First-principles data

GeSi3 (space group P3m1), at 4 GPa by HSE06 => calculated minimum direct band gap 1.511 eV
CaZn2P2 (space group P-3m1, #164), +1.5% uniaxial strain along [11-20] by DD-PBE0 => calculated minimum direct band gap 1.510 eV
Cs2Pb2I2Cl3Br (space group Amm2), +3.6% shear strain between [100] and [001] by LDA => calculated minimum direct band gap 1.495 eV
In4As2PSb (space group I-4), +1% biaxial strain in the (001) plane by sX-LDA => calculated minimum direct band gap 0.195 eV, ΔE vs. the undeformed cell 1.432 meV per atom, average of the two in-plane principal stresses (tension taken as positive) 0.808 GPa
Cd3Zn3S2Se4 (space group P3m1, #156), -0.8% uniaxial strain along [1-100] by r2SCAN => calculated minimum direct band gap 1.250 eV
ilmenite-type ZnSnO3 (space group R-3, #148) by LDA => calculated minimum direct band gap 1.582 eV; vs experiment: optical gap 3.7 eV (at an unstated temperature, by optical absorption)
OsSn (space group P2_13, #198) by SOGGA11-X (remark: doubtful) => calculated minimum direct band gap 2.199 eV
ordered Ga0.5Al0.5N (space group P2/m, #10) by HISS => calculated minimum direct band gap 4.565 eV
Si (space group C2/m, #12), +1% uniaxial strain along [100] by HSE12s => calculated minimum direct band gap 1.100 eV; vs experiment: Si (Fd-3m): smallest direct gap 3.35 eV (298 K, unstrained, E0' transition at zone centre)
SnGe2STe2 (space group P3m1, #156) by rSCAN => calculated minimum direct band gap 0.740 eV
Li3AgSn2O6 (space group P2_1, #4) by r2SCAN => calculated minimum direct band gap 0.808 eV
AuCN (space group P6mm) by HSE06+D3 => calculated minimum direct band gap 2.925 eV
AgAlSe2 (space group P3m1), +0.5% uniaxial strain along [1-100] by TASK => calculated minimum direct band gap 2.448 eV; vs experiment: unstrained AgAlSe2 (chalcopyrite, I-42d): band gap 2.55 eV
BSeCl (space group Amm2, #38), +2% uniaxial strain along [010] by HSE06+D3 => calculated minimum direct band gap 2.965 eV, ΔE vs. the undeformed cell 0.234 meV per atom, σ (uniaxial, tension positive) 0.190 GPa
cubic CaF2, -2.25% uniaxial strain along [111], other dimensions held by evGW0@r²SCAN => calculated minimum direct band gap 11.70 eV; vs experiment: unstrained CaF2 (Fm-3m): smallest direct gap 12.1 eV (far-UV reflectance)
LiLa2AuO2Se2 (space group P-4m2, #115), +0.8% biaxial strain in the (001) plane by TM => calculated minimum direct band gap 1.414 eV
ordered Cd0.4Mg0.6S0.2Te0.8 (space group R3m, #160) by optPBE-vdW => calculated minimum direct band gap 0.687 eV
ordered KNa0.5Li0.5S0.5Se0.5 (space group Pmm2, #25), -1% biaxial strain in the (100) plane by HSE12s => calculated minimum direct band gap 3.538 eV
chalcopyrite-type ZnGeP2 by HSE06 => calculated minimum direct band gap 2.066 eV; vs experiment: smallest direct gap 2.34 eV (300 K, reflectance spectra)
NaGaGeBrCl5 (space group P1) by PBEsol => calculated minimum direct band gap 2.656 eV
chalcopyrite CuAlSe2 (space group I-42d), +0.75% uniaxial strain along [110] by LAK => calculated minimum direct band gap 1.859 eV; vs experiment: unstrained CuAlSe2 (chalcopyrite, I-42d): band gap 2.71 eV
Lu2S2Te (space group Immm, #71) by PBEsol => calculated minimum direct band gap 1.901 eV
SrGeV2O8 (space group C2/m, #12) by HSE06 => calculated minimum direct band gap 4.978 eV
Sr2Bi2O7 (space group Imma, #74), -2.4% uniaxial strain along [001] by r²SCAN+D3(BJ)+SOC => calculated minimum direct band gap 1.150 eV
LiCuS (space group P6_3/mmc, #194) by r²SCANh => calculated minimum direct band gap 2.118 eV
In2GaPAs2 (space group I-4m2, #119) by HSE06 => calculated minimum direct band gap 0.867 eV, hole eff. mass (directional harmonic avg.) 0.126 m₀
Zn4S3Se (space group P-4m2), at 4 GPa by DD-r²SCANH+SOC => calculated minimum direct band gap 3.683 eV
ordered In0.4Ga0.2Al0.4Sb (space group Imm2, #44) by r2SCAN => calculated minimum direct band gap 0.737 eV
InGa2PAs2 (space group P3m1, #156) by HISS+SOC => calculated minimum direct band gap 1.056 eV
ordered PbS0.5Te0.5 (space group I-42d, #122) by AM05 => calculated minimum direct band gap 0.663 eV
ordered Mg0.5Zn0.5S (space group I-42d, #122), at 3 GPa by DD-r²SCANH => calculated minimum direct band gap 5.000 eV
Y2SH4 (space group R-3m, #166) by HSE06 => calculated minimum direct band gap 2.125 eV